Computed values

CdIn2GeN4(103) slab [I-42m, no. 121] by r²SCAN -> surface energy σ 1.6 J/m²
hexagonal GeSb2Te4 [R-3m, no. 166] by r2SCAN+U+rVV10 -> average volume per atom 31 Å^3/atom
ZrFe3Si2(20-1) slab [C2/m, no. 12] by r²SCAN -> surface energy σ 2.1 J/m²
NiCuSb2 [P-3m1, no. 164] by r²SCAN -> average volume per atom 18 Å^3/atom [expt.: volume = 18.26 Å³/atom (diffraction)]
Sn8O8(TeO4)(SO4)7 [C2, no. 5] by r2SCANh -> computed fundamental gap including spin–orbit effects 4.02 eV, density ρ 4.29 g/cc, E_hull (compound itself excluded from the hull) 52 meV atom⁻¹
β-NaVO3 [Pnma] by r2SCAN+rVV10 -> average volume per atom 13 Å^3/atom [expt.: volume = 13.85 Å³/atom (diffraction)]
Y3Au2Ga3 [Cmcm, no. 63] by r²SCAN -> total magnetic moment per atom 0.0 μB per atom
chekhovichite (Bi2Te2O5(TeO3)2) by r²SCAN -> E_f(V_O) at the surface 2.25 eV